DFT results

When MgF2 (P42/mnm) is measured, the band gap is 12.4 eV (reflectance). GW (G0W0 from PBE) predicts that PdF2-type MgF2 has a calculated band gap of 10.86 eV.

DFT (PBE) gives Zn3CaO4 in R3m, rhombohedral a calculated band gap of 1.08 eV.

In the lab, unstrained Ta (Im-3m) shows a band gap of 0 eV (a metal, no gap). DFT (PBE) predicts that Ta in Im-3m (-2% biaxial strain in the (001) plane) has a calculated band gap of 0.00 eV.

DFT (PBE) predicts that Bi2Sn3 in Pn-3m, cubic (+1.5% uniaxial strain parallel to [111]) has a calculated band gap of 0.00 eV.

DFT (LDA) predicts that Al2B3N4As in Cm, monoclinic has a calculated band gap of 0.00 eV.

LDA (VWN) predicts that ZrHf2Se6 in P-31m, trigonal (remark: doubtful: the gap is so narrow that the bands may be crossed or inverted) has a calculated band gap of 0.07 eV.

LAK gives SrSc2TiO6 in R3 a calculated band gap of 4.12 eV.

hybrid DFT (HSE06) predicts that C11Si in Cm, monoclinic has a calculated band gap of 3.14 eV.

DFT (PBEsol) gives Au2S3 in Fdd2, orthorhombic (remark: doubtful: the gap is so narrow that the bands may be crossed or inverted) a calculated band gap of 0.08 eV.

Measurements on MgSiN2 (wurtzite-type superstructure, orthorhombic, Pna21) find a band gap of 5.6 eV (powder, X-ray absorption and emission spectroscopy). GW (G0W0 from PBE) gives MgSiN2 in P3m1, trigonal a calculated band gap of 2.81 eV.

DFT (PBEsol) predicts that NbVK2O6 in Pm, monoclinic has a calculated band gap of 0.83 eV.

In experiments on Mg0.5Zn0.5O (alloy), the band gap is 4.5 eV (film). DFT (PBEsol) gives ordered Mg0.5Zn0.5O in P-6m2, hexagonal a calculated band gap of 1.18 eV.